First-principles data

BaAcAgS$_{3}$ (space group #63) was studied in r2SCAN+rVV10 (remark: has imaginary modes; without LO-TO splitting), where its highest Γ-point phonon frequency equals 271 cm-1.
In the lab, K2PtCl4 (P4/mmm) shows a highest zone-centre phonon of 333 cm⁻¹ (powder, Raman). K2PtCl4 (space group P4/mmm) was studied in r2SCAN+rVV10 (remark: without LO-TO splitting), where its highest Γ-point phonon frequency equals 330 cm-1.
Within r2SCAN+rVV10, AuCrTe$_{4}$ (space group #10) (remark: without LO-TO splitting) is found to have a highest Γ-point phonon frequency of 240 cm-1.
Within r2SCAN, NaSiBO$_{4}$ (space group #173) (remark: without LO-TO splitting) is found to have a highest Γ-point phonon frequency of 1127 cm-1.
Li5AlS4 (space group P21/m) was studied in r2SCAN (remark: without LO-TO splitting), where its highest Γ-point phonon frequency equals 482 cm-1.
La$_{3}$Cu$_{2}$CoO$_{9}$ (space group #164) was studied in r2SCAN+U (remark: has imaginary modes; without LO-TO splitting), where its highest Γ-point phonon frequency equals 641 cm-1.
Ba$_{3}$Mo$_{2}$O$_{2}$(PO$_{4}$)$_{4}$ (space group #2) was studied in r2SCAN+U (remark: without LO-TO splitting), where its highest Γ-point phonon frequency equals 1153 cm-1.
Within r2SCAN+U, MgNiPdF$_{6}$ (space group #102) (remark: without LO-TO splitting) is found to have a highest Γ-point phonon frequency of 529 cm-1.
YSc$_{5}$N$_{6}$ (space group #12) was studied in r2SCAN (remark: without LO-TO splitting), where its highest Γ-point phonon frequency equals 643 cm-1.
Within r2SCAN+rVV10, Sn(BF$_{4}$)F (space group #9) (remark: without LO-TO splitting) is found to have a highest Γ-point phonon frequency of 1145 cm-1.
Cd2P3Cl (space group C2/c) was studied in r2SCAN (remark: without LO-TO splitting), where its highest Γ-point phonon frequency equals 469 cm-1.
Within r2SCAN+rVV10, AgCd$_{2}$GaSe$_{2}$S$_{2}$ (space group #8) (remark: without LO-TO splitting) is found to have a highest Γ-point phonon frequency of 353 cm-1.
BaIn$_{4}$F$_{12}$ (space group #229) was studied in r2SCAN (remark: has imaginary modes; without LO-TO splitting), where its highest Γ-point phonon frequency equals 414 cm-1.
Sc(HCO$_{2}$)$_{3}$ (space group #167) was studied in r2SCAN+rVV10 (remark: without LO-TO splitting), where its highest Γ-point phonon frequency equals 3060 cm-1.
Zn$_{2}$NI (space group #62) was studied in r2SCAN (remark: without LO-TO splitting), where its highest Γ-point phonon frequency equals 682 cm-1.
Within r2SCAN+rVV10, SrCa$_{5}$P$_{4}$ (space group #12) (remark: has imaginary modes; without LO-TO splitting) is found to have a highest Γ-point phonon frequency of 318 cm-1.
Within r2SCAN, Na3LiP2O7 (space group C2221) (remark: without LO-TO splitting) is found to have a highest Γ-point phonon frequency of 1155 cm-1.
Within r2SCAN, BaSr2F6 (space group I4/mmm) (remark: without LO-TO splitting) is found to have a highest Γ-point phonon frequency of 357 cm-1.
Within r2SCAN, ZnSe$_{2}$O$_{5}$ (space group #60) (remark: without LO-TO splitting) is found to have a highest Γ-point phonon frequency of 895 cm-1.
Within r2SCAN, DyCo2B2 (space group I4/mmm, #139) (remark: without LO-TO splitting) is found to have a highest Γ-point phonon frequency of 608 cm-1.
Within r2SCAN, YAg$_{2}$F$_{6}$ (space group #12) (remark: has imaginary modes; without LO-TO splitting) is found to have a highest Γ-point phonon frequency of 440 cm-1.
Within r2SCAN+rVV10, C$_{8}$H$_{8}$Cl$_{2}$CoN$_{2}$S$_{2}$ (space group #15) (remark: without LO-TO splitting) is found to have a highest Γ-point phonon frequency of 3489 cm-1.
BaDy2CuO5 (space group Pnma) was studied in r2SCAN (remark: without LO-TO splitting), where its highest Γ-point phonon frequency equals 608 cm-1.
Within r2SCAN, Bi14MoO24 (space group P1) (remark: without LO-TO splitting) is found to have a highest Γ-point phonon frequency of 899 cm-1.
Within r2SCAN+rVV10, Cs$_{2}$YbCl$_{4}$ (space group #139) (remark: without LO-TO splitting) is found to have a highest Γ-point phonon frequency of 263 cm-1.
Within r2SCAN, YAuSn (space group P63mc) (remark: without LO-TO splitting) is found to have a highest Γ-point phonon frequency of 182 cm-1.
PbNiF$_{6}$ (space group #148) was studied in r2SCAN+U (remark: without LO-TO splitting), where its highest Γ-point phonon frequency equals 535 cm-1.
Ba4Ga2Te2S5 (space group P4/mbm) was studied in r2SCAN+rVV10 (remark: without LO-TO splitting), where its highest Γ-point phonon frequency equals 375 cm-1.
Within r2SCAN+rVV10, Rb2Pd3Se4 (space group Fddd) (remark: without LO-TO splitting) is found to have a highest Γ-point phonon frequency of 254 cm-1.
Within r2SCAN, La5O4F7 (space group C2) (remark: has imaginary modes; without LO-TO splitting) is found to have a highest Γ-point phonon frequency of 530 cm-1.
SrSnGeO$_{5}$ (space group #15) was studied in r2SCAN (remark: without LO-TO splitting), where its highest Γ-point phonon frequency equals 835 cm-1.
Within r2SCAN, Ni$_{19}$Ge$_{12}$ (space group #5) (remark: without LO-TO splitting) is found to have a highest Γ-point phonon frequency of 326 cm-1.